Calculated properties

1. Mg4AgCu (I422), (100) surface, 13.0 Å film: DFT-LDA (remark: doubtful: it includes the strain energy of another functional's geometry) surface energy 1.1 J m⁻²
2. zinc silicate-II, point defect Cr<sub>Si</sub>, 1/4 substitution: DFT (PBEsol) substitution energy 3.7 eV
3. AgYS<sub>2</sub> (P2/m): DFT (PBEsol) mean atomic volume 22 Å³ per atom
4. Ru<sub>3</sub>WSi<sub>2</sub> (P4/mmm), neutral point defect V<sub>Ru</sub> (13-fold site), 24-atom supercell, elemental reference states: HSE06 hybrid DFT (remark: doubtful: it includes the strain energy of another functional's geometry) ΔE<sub>f</sub> 3.3 eV
5. SnPbS<sub>2</sub> (Pmmn), (100)-oriented surface, 6.2 Å thick layer: HSE06 hybrid DFT (remark: doubtful) vacuum work function 3.9 eV [experiment: Sn0.5Pb0.5S (alloy, orthorhombic layered (SnS type), Pnma): work function = 4.2 eV (film, (100) face, UPS)]
6. Sc<sub>5</sub>Sb<sub>4</sub>Se (I4/m): r2SCAN meta-GGA lattice constant a 9.164 Å, c 5.821 Å, mass density 5.373 g/cm3, mean nearest-neighbor separation 2.864 Å, avg. distance from Sb to its 6 NNs 2.914 Å
7. PbSr<sub>2</sub>Ge<sub>2</sub> (Cmmm), neutral point defect O<sub>i</sub>, 30-atom supercell, elemental reference states: r2SCAN meta-GGA ΔE<sub>f</sub> -3.0 eV
8. Cd<sub>3</sub>MgSeTe<sub>3</sub> (R3m), neutral point defect V<sub>Te</sub> (site 2 of 3), 32-atom supercell, elemental reference states: PET-MAD-S 1.6 (machine-learned potential) ΔE<sub>f</sub> 2.8 eV
9. Zr<sub>3</sub>O (R-3c), point defect Pd<sub>Zr</sub>, 1/24 substitution: r2SCAN meta-GGA substitution energy 1.0 eV
10. GaIrTiCa (F-43m): HSE06 hybrid DFT hole effective mass m<sub>h</sub>* harmonically averaged over directions 0.849 m_0, G<sub>VRH</sub> 52.38 GPa, VRH Young's modulus 139.4 GPa, elastic stiffness constant C<sub>11</sub> 199.5 GPa, elastic stiffness constant C<sub>12</sub> 105.5 GPa, elastic stiffness constant C<sub>44</sub> 56.34 GPa
11. Pd<sub>2</sub>PtSrAs (C2/m), point defect La<sub>Sr</sub>, 1/6 substitution: r2SCAN meta-GGA density of states within about 0.4 eV of the Fermi energy 0.439 states/eV per atom
12. LaLuW3O12 (Cc): BEEF-vdW CBM effective mass 2.64 m_0
13. CuMgP (P6<sub>3</sub>mc), (10-10)-oriented surface, 10.2 Å thick layer: DFT (PBEsol) surface energy 1.1 J m⁻²
14. CuTlF<sub>3</sub> (I4/mcm), (100)-oriented surface, 11.9 Å thick layer: DFT-LDA (remark: doubtful: it includes the strain energy of another functional's geometry) surface energy 0.4 J m⁻²
15. B4NP2As (Cm): r2SCAN meta-GGA density of states within about 0.2 eV of the Fermi energy 0.049 states/eV per atom
16. Nb<sub>2</sub>Ta<sub>2</sub>HfC<sub>5</sub> (R-3m), neutral point defect V<sub>Hf</sub>, 40-atom supercell, elemental reference states: r2SCAN meta-GGA ΔE<sub>f</sub> 6.7 eV